Calculated properties

Crystal	Space group	System	Functional	Remark	Result	lab value
HgCdSe2	P3m1	-	DFT (PBE)	-	softest optical mode frequency at q = 0 (negative if unstable) 27.45 cm⁻¹	-
trigonal CuNi2Co5	P3m1, trigonal	-	PET-OMat-S (machine-learned potential)	-	volume per atom 11 Å^3/atom	-
orthorhombic ZrHfPbBaO6	Pmmm, orthorhombic	uniaxially strained by +1% along [010]	revPBE	-	computed E_g^dir 3.600 eV	-
Co9Al2Ge	P-3m1	-	SevenNet-l3i5 (machine-learned potential)	-	softest optical mode frequency at q = 0 (negative if unstable) 80.67 cm⁻¹	-
TaNbAl6	Cmmm	-	WC	-	enthalpy of formation -0.4 eV atom⁻¹	-
hexagonal IrLi	P-6m2, hexagonal	+6.75% shear, axes [0001] and [11-20]	DFT (PBEsol)	-	mean NN distance 2.596 Å; shortest Ir nearest-neighbour distance 2.596 Å; maximum distance from Ir to its first-shell neighbors 2.742 Å	-
rhombohedral NbHf3N4	R-3m, rhombohedral	-1% biaxial strain parallel to (0001)	DFT (PBE)	-	a-axis lattice constant 3.160 Å; length of lattice vector c 31.43 Å; calculated density 12.55 g/cm3; mean NN distance 2.235 Å; shortest N nearest-neighbour distance 2.214 Å; maximum distance from N to its first-shell neighbors 2.263 Å	-
tetragonal ScNO4	I41/amd, tetragonal	-	DFT-LDA	-	compression modulus 157 GPa	-
rhombohedral TiMg2GeO6	R3, rhombohedral	-	SCAN	-	computed E_g^dir 3.946 eV	-
orthorhombic Ag3Au	Pmmn, orthorhombic	uniaxially strained by -2.4% along [010]	revPBE+D3(BJ)	-	DOS within ~0.2 eV of E_F 0.246 states/eV per atom	-
trigonal AlIn2P2As	P3m1, trigonal	-1.5% biaxial strain parallel to (0001)	GFN1-xTB (tight binding)	-	volume per atom 24 Å^3/atom	-
hexagonal WO3	P6/mmm, hexagonal	uniaxially strained by -0.5% along [11-20]	DFT (PBE)	-	volume per atom 15 Å^3/atom	unstrained WO3 (P6/mmm): volume 14.99 Å³/atom (diffraction)
orthorhombic GeSnO3	Amm2, orthorhombic	-	DFT (PBE)	-	softest optical mode frequency at q = 0 (negative if unstable) -218.6 cm⁻¹; mean electronic dielectric constant ε_∞ 5.433; mean long-wavelength refractive index 2.331	-
HfS2	-	sheet	DFT (PBE)	-	softest optical mode frequency at q = 0 (negative if unstable) 142.9 cm⁻¹	-
trigonal Ca2AsCl	P3m1, trigonal	-	DFT (PBE)	doubtful	CBM effective mass 0.34 m_e	-
NiSi2	Fm-3m	-1.5% uniaxial strain along [110]	DFT (PBE)	-	volume per atom 13 Å^3/atom	unstrained NiSi2 (Fm-3m): volume 13.17 Å³/atom (diffraction)
tetragonal ZrAl2SrO6	P4/mmm, tetragonal	at a pressure of 6 GPa	r2SCAN meta-GGA	-	CBM effective mass 0.63 m_e	-
monoclinic CrMoGe2S2	P2/m, monoclinic	+3% biaxial strain parallel to (001)	DFT (PBEsol)	-	maximum distance from S to its first-shell neighbors 2.328 Å; (001) out-of-plane strain -3.557 %	-
tetragonal Pd2YSi2	I4/mmm, tetragonal	with the lattice vectors of YNi2Si2	PET-MAD-S 1.6 (machine-learned potential)	-	compression modulus 228 GPa	-
monoclinic SnSi2O6	C2, monoclinic	-	r2SCAN meta-GGA	-	CBM effective mass 0.60 m_e	-
tetragonal Ru2PbSrO6	I-42m, tetragonal	-	DFT-LDA	-	DOS within ~0.2 eV of E_F 0.744 states/eV per atom; spin polarisation near the Fermi level -18.69 %; largest local magnetic moment (spin contribution) 0.657 μB	-
orthorhombic GaFe2O4	Imma, orthorhombic	+0.5% biaxial strain parallel to (100)	WC	-	computed energy band gap 0.0 eV	-
trigonal Si6GeC5	P31m, trigonal	uniaxially strained by +3% along [11-20]	r2SCAN meta-GGA	-	average transverse strain -0.388 %	-
rhombohedral PbGeSeTe	R3m, rhombohedral	-	DFT (PBE)	-	hole conductivity effective mass (directional harmonic mean) 0.110 m_e	-